According to r2SCAN+D4, CdMgF4 in I4_1md has a conduction-band effective mass of 0.52 m0.
According to HISS, In3Rh4Pd2Gd3 in Imm2 has a magnetic moment of 1.8 μ_B/atom.
According to r²SCAN, ZnMg3S2Te2 in Pmm2 has a conduction-band effective mass of 0.23 m0.
According to SCAN+rVV10, NiTiSi4 in P4/mmm (-1.6% equibiaxial strain in (100)) has an average volume per atom of 14 Å^3/atom.
At the N12 level, CoAg2SiO4 in I-42m shows an average volume per atom of 13 Å^3/atom.
At the LAK level, NiIr4Si2 in R-3m (+1.5% equibiaxial strain in (0001)) shows a DOS near EF (about ±0.2 eV) of 0.567 states/eV per atom.
According to r2SCAN+D4, AlMg2NaS4 in I-42m has a static dielectric constant of 6.
According to r²SCAN, Al2B4As3Sb3 in P3m1 has a conduction-band effective mass of 0.17 m0.
At the HSE06+BSE level, AlB2N3 in Cmc2_1 (+1% equibiaxial strain in (001)) shows a lowest direct exciton binding energy of 0.423 eV and a refractive index at 589 nm including excitonic effects of 2.170.
At the HSE level, Al4N3P in Pm (+3% biaxial strain in the (001) plane, other dimensions held) (remark: without LO-TO splitting) shows a highest-frequency Γ mode without LO–TO splitting of 689 cm⁻¹.
At the r2SCAN+SOC level, BiNa2Cs in Pmmn (pressurized to 6 GPa) shows an average volume per atom of 28 Å^3/atom.
According to r2SCAN+D3(BJ), Bi3AsSe6 in R3m (+2% equibiaxial strain in (0001)) has an average volume per atom of 28 Å^3/atom.
At the vdW-DF-cx level, MnB in Cmcm shows a magnetic moment of 0.8 μ_B/atom. Measurements on MnB (Cmcm) find a saturation moment per atom of 0.77 μB (10 K, vibrating-sample magnetometry).
According to mTASK, Fe2TlNaO4 in C2 has a maximum local spin moment of 3.918 μ_B.
At the MS1 level, Cd2BaRb2O4 in C2/m shows a calculated minimum direct band gap of 1.830 eV.
According to PET-OMAD-S (machine-learned potential), ZrMgP2 in R-3m has a ΔEf of -1.0 eV per atom.
At the DFT-LDA level, PbSnScLiO6 in R3 shows a one-third of the trace of the high-frequency dielectric tensor of 5.133, a directionally averaged long-wavelength refractive index of 2.266 and a birefringence Δn (ne − no) of 0.033.
According to GGA-PBEsol, CuAgV2 in P4mm (remark: without LO-TO splitting) has a highest-frequency Γ mode without LO–TO splitting of 267 cm⁻¹.
According to PET-OMat-S (machine-learned potential), SrPbFeNbO6 in F-43m (remark: not the ground state) has a bulk modulus B of 194 GPa.
At the PBEsol+D3 level, CdSrOSe in P6_3mc shows a ΔEf of -1.8 eV per atom.
At the r²SCAN level, Pb2RbCsSTe2 in Cm (sheared by +3.6% between the [001] and [010] axes) (remark: without LO-TO splitting) shows a highest-frequency Γ mode without LO–TO splitting of 228 cm⁻¹.
According to SevenNet-l3i5 (machine-learned potential), In4BrCl3 in Cm has an average volume per atom of 32 Å^3/atom.
According to PBEsol+SOC, AuIn2 in Fm-3m (-0.8% uniaxial strain along [111]) has an average volume per atom of 23 Å^3/atom. As measured, unstrained AuIn2 (Fm-3m) has a volume of 22.91 Å³/atom (diffraction).
At the PET-OMat-S (machine-learned potential) level, HfSi7 in Fm-3m shows an average volume per atom of 15 Å^3/atom.